Computed values

formula & symmetry & case & experiment & theory & average volume per atom [A^3/atom] \\
\hline
CaNi$_{3}$Al$_{2}$ & P6/mmm & 4 GPa & - & DFT-r2SCAN & 14 \\
Ni$_{5}$SiP & P4/mmm & - & - & MACE-MPA-0 (machine-learned potential) & 11 \\
La$_{2}$Ni$_{2}$O$_{3}$N & Fmmm & - & - & r2SCAN+rVV10 & 13 \\
TiRhCuPb & F$\bar{4}$3m & - & - & TPSSh & 16 \\
ordered PtS$_{0.5}$SeTe$_{0.5}$ & P3m1 & - & - & optB88-vdW & 22 \\
TiVSi & P4/nmm & +1% uniaxial deformation along [100] & - & HSEsol & 14 \\
LaCuBN & P4/nmm & - & - & PET-OMAD-S (machine-learned potential) & 13 \\
indium antimonide & Cmcm & under biaxial strain of +2.4% in the (010) plane & unstrained InSb (F-43m): volume 34.12 Å³/atom (diffraction) & DFT-r2SCAN & 30 \\